First-principles data

As1 Cs2 I6 Tl1 (space group C2/m, monoclinic) by r2SCAN+rVV10 → calculated density 4.89 g/cm^3, cohesive energy E_c 2.51 eV per atom
MgFe3CoP12 (space group R-3) by a learned potential, which relaxed it where DFT didn't → MLIP-optimized volume 13.62 Å3/atom, formation energy from geometry optimization with a machine learning interatomic potential alone -0.428 eV per atom, MLIP E_hull (MLIP-relaxed structure) 84 meV per atom
F1 O3 Ti2 (space group P4/mmm, tetragonal) by anisotropic Eliashberg theory in PBEsol → anisotropic Eliashberg T_c 5.0 K
Cu1 Li1 Zn2 (space group Pmma, orthorhombic) by r2SCAN meta-GGA → mean atomic volume 13.1 Å3/atom
high-temperature hexagonal barium aluminate by r2SCAN meta-GGA → electron effective mass 0.47 mₑ
Li1 Se2 Zr1 (space group P3̄m1, trigonal) by r2SCAN+rVV10 → calculated VBM–CBM gap 0.00 eV
Al6 Sb1 Si4 (space group R3̄c, rhombohedral) by r2SCAN meta-GGA → E_f 0.34 eV per atom
HfSiO4 (space group I41/amd) by r2SCAN meta-GGA → calculated density 6.95 g/cm^3, E_hull (compound itself excluded from the hull) -40 meV per atom, cohesive energy E_c 7.18 eV per atom; vs lab value: density 6.97 g/cm³ (zircon type (hafnon), synthetic)
cubic perovskite lithium barium fluoride by r2SCAN meta-GGA → fraction of the positive contribution to thermal expansion canceled by modes with negative Grüneisen parameters at room temperature (r2SCAN) 0.0 %, product of the modulus of elasticity E and the squared mean coefficient of linear thermal expansion at room temperature from r²SCAN 93.1 J/(m³ K²)
Bi1 Br1 Hg1 O2 (space group P2₁/m, monoclinic) by r2SCAN+D4 → smallest separation ΔE_min to the next band for near-edge hole states 0.37 eV, m_h* along the lightest direction 1.37 mₑ, hole effective mass in the heaviest direction 5.80 mₑ, energy separation between the highest and second-highest valence bands at the VBM k-point 0.52 eV, average in-plane m_h* 2.13 mₑ
La1 Mo2 O8 Rb1 (space group P4/nnc, tetragonal) by r2SCAN meta-GGA → calculated density 4.59 g/cm^3, E_hull (compound itself excluded from the hull) -27 meV per atom, cohesive energy E_c 5.86 eV per atom
potassium trisulfide (K₂S₃) (space group Cmc2₁, orthorhombic) by r2SCAN+rVV10 → mean atomic volume 26.3 Å3/atom; vs lab value: volume 27.08 Å³/atom (diffraction)
tin(II) bromide (SnBr₂) (space group Pnma, orthorhombic) by r2SCAN+rVV10 → calculated density 4.95 g/cm^3, E_hull (compound itself excluded from the hull) -212 meV per atom, cohesive energy E_c 2.98 eV per atom; vs lab value: density 4.92 g/cm³, cohesive energy 2.71 eV per atom (heats of formation)
K1 Li1 S1 (space group P4/nmm, tetragonal) by HSE06 hybrid DFT → calculated minimum direct energy gap 4.30 eV
Al1 Li1 O4 Ti1 (space group P4₁22, tetragonal) by r2SCAN with independent particles and G0W0's gap → independent-particle electronic dielectric constant 3.63, Abbe number (ν_d) 38.9, spread of the absorption onset energy E_onset between polarisations 0.10 eV, optical absorption coefficient α at 230 nm 0.00 per μm
rhombohedral BiAlO3 (space group R3c) by the Wannier-Mott model (on r2SCAN's masses and permittivity) → exciton binding energy in the hydrogenic Wannier model 0.171 eV, Wannier exciton Bohr radius a_X 7.4 Å
K2TlPb (space group I-42m) by r2SCAN+rVV10 → mean atomic volume 37.5 Å3/atom
K2(NH3)H2 (space group Cm) by rev-vdW-DF2 → calculated density 1.30 g/cm^3, E_hull (compound itself excluded from the hull) 31 meV per atom
alpha-yttrium fluorosulfide by r2SCAN meta-GGA → calculated density 4.78 g/cm^3, E_hull (compound itself excluded from the hull) -17 meV per atom, cohesive energy E_c 6.00 eV per atom; vs lab value: density 4.79 g/cm³ (tetragonal PbFCl type, X-ray density)
Cd1 P4 Sr4 Zn1 (space group Pmm2, orthorhombic) by r2SCAN meta-GGA → calculated density 4.14 g/cm^3, cohesive energy E_c 3.40 eV per atom
thorium monophosphide (ThP) (space group Fm3̄m, cubic) by phonons alone in r2SCAN, at 300 K → electron MFP at room temperature from r²SCAN 8.6 nm
Ba1 Ir2 P2 (space group I4/mmm, tetragonal) by r2SCAN meta-GGA → flat-surface solar absorptance 56 %, LSPR quality factor −ε′/ε″ (λ = 633 nm) 0.00, reflectance R at λ = 633 nm 38 %, visible light transmittance of a film 10 nm thick 40 %, ΔR between polarizations at 633 nm 2 points
LaRu2Ge2 (space group I4/mmm) by r2SCAN+rVV10 → net magnetization 0.00 μB per atom
In7 N5 (space group P3m1, trigonal) by r2SCAN+rVV10 → calculated VBM–CBM gap 0.00 eV
Ge1 O7 Th1 W1 (space group R3m, rhombohedral) by r2SCAN meta-GGA → high-frequency dielectric constant ε_∞ 2.53, min. optical phonon freq. 30 cm⁻¹, highest zone-centre vibrational frequency including the LO shift 1030 cm⁻¹, spectral width with ε′ < 0 between 770 and 1250 cm⁻¹ 95 cm⁻¹
PtUO4 (space group C2/m), temperature: 600, doping: 20 by a relaxation time of 10 fs in r2SCAN with spin-orbit coupling → doping-optimized n-type power factor at 600 K for a 10 fs scattering time 13.3 μW/(cm K²), p-type PF_max (600 K, τ = 10 fs) 45.1 μW/(cm K²)
Pb2 Se4 Si1 (space group P2/c, monoclinic) by r2SCAN meta-GGA → energy separation between the highest and second-highest valence bands at the VBM k-point 0.32 eV, minimum CB to CB+1 separation ΔE_min around the CBM 0.00 eV, smallest separation ΔE_min to the next band for near-edge hole states 0.09 eV, splitting between the spin-up and spin-down conduction band minima 0.00 eV, splitting between the spin-up and spin-down valence band maxima 0.00 eV, averaged effective mass of the heavier carrier type (electron or hole) 0.90 mₑ
RbHSeO3 (space group P-1) by r2SCAN meta-GGA → E_f -1.28 eV per atom
C49 hafnium disilicide by r2SCAN meta-GGA → flat-surface solar absorptance 46 %, LSPR quality factor −ε′/ε″ (λ = 450 nm) 0.00, reflectance R at λ = 450 nm 52 %, ΔR between polarizations at 450 nm 6 points
strontium nitride bromide (Sr₂NBr) (space group R3̄m, rhombohedral) by r2SCAN meta-GGA → net magnetization 0.00 μB per atom
Al1 Na1 Te2 (space group I4/mcm, tetragonal) by r2SCAN, of the electrons alone, at long wavelengths → n_max − n_min 0.293, refr. index 2.573
BaPbCl4 (space group I41/amd) by HSE06 hybrid DFT → calculated minimum direct energy gap 5.29 eV